Computed values

With HSE06 hybrid DFT, we obtain for ceria (cerium dioxide) in Fm-3m (under uniaxial strain of +0.75% in the [001] direction) a calculated lowest direct bandgap of 3.626 eV. As measured, unstrained CeO2 (fluorite, Fm-3m) has a smallest direct gap of 3.37 eV (powder, diffuse reflectance).

With HISS, we obtain for NaAg3ZrSe4 in P-43m a calculated lowest direct bandgap of 3.010 eV.

Calculations on Ca2BaTe3 in P-3m1 with DFT (PBEsol) yield a calculated lowest direct bandgap of 2.069 eV.

Calculations on KRb3Cl4F4 in Amm2 ([001], [100] shear strain component = +5.4%) with r2SCAN meta-GGA yield a calculated lowest direct bandgap of 3.388 eV.